DFT results

NbVMoO8 [Cm] by DFT-LDA → directionally averaged hole effective mass (harmonic mean) 2.191 mₑ
Cd2Mg3ZnTe6 [P1] by PET-OMat-S (machine-learned potential) → vt (polycrystal) 1.717 km/s, elastic Debye temperature θD 176.5 K
Bi2O2Te [I4/mmm, tetragonal] by PET-OMAD-S (machine-learned potential) → lowest zone-centre optic mode frequency (negative when imaginary) 47.44 cm⁻¹
Rb2MgI3Cl [Immm] by r²SCAN+D3(BJ) (remark: without LO-TO splitting) → ω_max(Γ) 275 cm⁻¹
YSc3Ge4 [Cm] by DFT-LDA → density of electronic states g(E) within roughly 0.4 eV on either side of the Fermi level 0.538 states/eV per atom
sodium oxide NaO3 [P2_1, monoclinic], uniaxial strain ε = -0.5% along [001] by DFT (PBEsol) → V/N 13 Å3/atom [measured: unstrained NaO3 (Imm2): volume 13.33 Å³/atom (diffraction)]
CaHgO2 [R-3m], +3% uniaxial strain along [11-20] by HSE06 hybrid DFT → V/N 18 Å3/atom
YAl2GaN4 [Pm] by HSE06 hybrid DFT → average distance from the Al site to its 4 nearest neighbors 1.954 Å
LaHf2Al4 intermetallic [I4/mmm, tetragonal] by HSE06 hybrid DFT (remark: without LO-TO splitting) → ω_max(Γ) 329 cm⁻¹
Ga2PSb [I-42d, tetragonal] by SCAN+rVV10 → V/N 24 Å3/atom
sodium cadmium tin telluride Na2CdSnTe4 [I-4, tetragonal] by AM05+U → theoretical lowest direct bandgap 1.183 eV
sodium molybdenum thallium fluoride NaMoTl2F6 [Fm-3m, cubic], (111)-plane biaxial strain: -1% by r2SCAN meta-GGA → magnetic moment per atom 0.3 Bohr magnetons per atom
TiRh2Pd [P4/mmm] by PET-OMAD-S (machine-learned potential) (remark: without LO-TO splitting) → ω_max(Γ) 232 cm⁻¹
In3GaP2Sb2 [Cm, monoclinic], under an applied pressure of 2 GPa by r2SCAN meta-GGA → longest In–neighbour distance in the first coordination sphere 2.782 Å, relative volume variation -3.295 %
BiSbIn2O6 [Pmn2_1, orthorhombic], uniaxial strain ε = +1% along [001] by optB88-vdW → E_strain 0.557 meV atom⁻¹, longitudinal stress in uniaxial tension (+) or compression (−) 1.261 GPa
Ba3TaNbO8 [R3m] by DFT-LDA (remark: doubtful: it includes the strain energy of another functional's geometry) → formation energy from the elements -3.2 eV per atom